FePdSi₄ (R3̄m, #166), (112̄0) facet, film 5.6 angstroms in thickness | PBEsol | DOS near EF (about ±0.2 eV): 0.428 states/eV per atom
ordered Zr₀.₅Ti₀.₅Te₂ (P2/m, #10), two-dimensional crystal, 2 monolayers | r²SCAN | vacuum work function: 4.98 eV
vanadium(III) oxybromide (VOBr), two-dimensional crystal | PBE | DOS near EF (about ±0.4 eV): 0.740 states/eV per atom | spin polarisation of the electronic states near the Fermi level: 100 % | maximum local spin moment: 1.963 μ_B
AlB2-type HfB2 (P6/mmm), Mg substituting for Hf, 25% Mg | r²SCAN | DOS near EF (about ±0.4 eV): 0.136 states/eV per atom
thallium tetrachlorozincate (Tl₂ZnCl₄) (P2₁, #4) | PET-OMAD-S (machine-learned potential) | V/N: 28.5 Å³/atom
FeO (P42/mmc), (101) surface, 7.3 Å film | PBEsol (remark: not the ground state; doubtful) | surface energy σ: 0.93 J m-2
Ga₂InAsSb₂ (P3m1, #156), tin on the antimony site (next to 1 Ga and 3 In), 1 of 8 replaced | r²SCAN (remark: doubtful: it includes the strain energy of another functional's geometry) | substitution energy: 0.67 eV
GaAl₂BAs₄ (Pm, #6), neutral arsenic vacancy (site 2 of 4), calculated in a cell of 32 atoms | PBEsol (remark: doubtful: the moment doesn't fit the electron count, so bands are partly filled on this k-mesh) | calculated maximum gap around the Fermi energy: 0.435 eV | calculated electronic gap between occupied and empty levels: 0.000 eV
Pt₃Cu (Pmmm, #47), (110) facet, film 4.5 angstroms in thickness | PBE | surface energy σ: 1.47 J m-2
Al6Co2Ni (P-31m) | AM05 | calculated band gap: 0.00 eV
ordered Ba₀.₅Sr₀.₅Zr₀.₅Ti₀.₅O₃ (F4̄3m, #216), neutral oxygen vacancy, 30-atom supercell, referenced to the pure elements | MACE-MPA-0+D3(BJ) (machine-learned potential) | energy of formation: 5.63 eV
Zr2TiNiSi4 (Pm), Ga substituting for Si (10-fold site), 25% Ga | PBEsol | length of lattice vector a: 5.113 Å | unit-cell edge length b: 3.753 Å | unit-cell parameter c: 6.770 Å | average nearest-neighbor distance at the 10-coordinate dopant site: 2.660 Å | volume change per atom: 2.160 %
rock-salt scandium nitride (Fm3̄m, #225) | LDA | V/N: 10.9 Å³/atom; vs observed: volume 11.46 Å³/atom (diffraction)
CsRbHfF₆ (P3m1, #156) | PBE | transverse acoustic velocity vT in polycrystalline form: 1.350 km s⁻¹ | Debye temperature ΘD from the average sound velocity: 166.6 K
Mo₆SbS₈ (R3̄, #148), neutral sulfur vacancy (next to 4 Mo), calculated in a cell of 30 atoms | PBE | DOS near EF (about ±0.4 eV): 0.459 states/eV per atom
IrRh₅ (C2/m, #12), (100) facet, film 19.9 angstroms in thickness | PBEsol | DOS near EF (about ±0.2 eV): 1.413 states/eV per atom
ordered GeS₀.₅Se₀.₅, neutral germanium vacancy (next to 2 S and 1 Se) in a sheet, 32-atom supercell, referenced to the pure elements | PET-MAD-S 1.6 (machine-learned potential) (remark: doubtful: it relaxed to a cell whose proportions differ from the given one's by over 8%) | energy of formation: 1.27 eV
TaWGeSi₃ (Amm2, #38), (010) facet, film 6.9 angstroms in thickness | MS2 (remark: doubtful: it includes the strain energy of another functional's geometry) | surface energy σ: 2.35 J m-2
antimony(III) telluride (Sb₂Te₃) (Pnma, #62) | revPBE+D3(BJ) | V/N: 31.2 Å³/atom; vs observed: Sb2Te3 (R-3m): volume 31.97 Å³/atom (302 K, diffraction)
ordered Ge₀.₅Si₂.₅N₄ (Pm, #6), neutral silicon vacancy (site 2 of 5), 28-atom supercell, referenced to the pure elements | SevenNet-l3i5+D3(BJ) (machine-learned potential) | energy of formation: 11.36 eV
Sr4TeSe3 (Pm-3m) | rSCAN (remark: doubtful: it includes the strain energy of another functional's geometry) | ΔE_mix vs. Fm3̄m SrTe and Fm3̄m SrSe: 34.41 meV atom⁻¹
ordered Ge₁.₅Si₁.₅N₄ (R3, #146), neutral nitrogen vacancy (next to 2 Ge and 1 Si), calculated in a cell of 28 atoms | MS2 | total magnetization of the cell: 1 μ_B | maximum local spin moment: 0.123 μ_B
CaNi2P2 (I4/mmm), (100) surface, 3.9 Å film | PBE | vacuum work function: 3.75 eV
MoGaAs (Fmm2, #42), neutral molybdenum vacancy, 27-atom supercell at +0.8% (110) epitaxial strain | PBEsol | DOS near EF (about ±0.4 eV): 0.295 states/eV per atom